Calculated properties

Al2GaN2P (P2_1), fixed GaAl2N2As cell | HSE06@PBE | calculated band gap: 3.29 eV
Al2InN4Y (P-42m), +1% (110) biaxial strain | DFT (PBE) | volume: 13.8 Å³ per atom
CSn (P6_3mc), +3% equibiaxial strain in (0001), other strain components zero | r2SCAN meta-GGA | hole mass (harmonic mean over directions): 0.156 m_e | mean in-plane stress, positive in tension: 9.242 GPa
Hf3N2Ti (Amm2), +1.2% uniaxial deformation along [001] | DFT (PBEsol) | density of states within about 0.2 eV of the Fermi level: 0.440 states/eV per atom | energy relative to the unstrained cell: 1.988 meV/atom | uniaxial stress, positive in tension: 3.897 GPa
Ge2Lu (Cmmm) | r2SCAN meta-GGA | calculated band gap: 0.00 eV [experiment: Ge2Lu (ZrSi2 type, Cmcm): band gap = 0 eV (a metal, no gap)]
HORb (Cmcm), sheared by +4.5% between the [010] and [001] axes | TPSS (remark: doubtful: it relaxed to a cell whose proportions differ from the given one's by over 8%) | mean electron effective mass: 0.52 electron masses
cubic O3W, -3% (110) biaxial strain | PET-OMAD-S (machine-learned potential) | lowest optical phonon at the zone centre (negative if imaginary): -242.3 cm⁻¹
MnPS3 (C2/m), +3% (001) biaxial strain | rev-vdW-DF2 | largest spin moment on one atom: 4.208 μB | energy relative to the unstrained cell: 13.51 meV/atom | mean in-plane stress, positive in tension: 3.575 GPa [experiment: unstrained MnPS3 (C2/m): ordered moment = 4.43 μB (for Mn, by neutron diffraction)]
Sc2AgTiN4 (P-6m2) | PET-MAD-S 1.6 (machine-learned potential) | volume: 13.0 Å³ per atom
Br2O5Ru2Sr3 (I4/mmm), +3% (001) biaxial strain | DFT (PBE) | calculated band gap: 0.00 eV
SnSe2, sheet | RPBE | mean in-plane Young's modulus of the sheet: 53.09 N/m
NbReS2Te2, 2D sheet, +3.6% equibiaxial in-plane strain | DFT (PBEsol) | energy relative to the unstrained cell: 30.63 meV/atom | mean in-plane stress, positive in tension: 4.114 N/m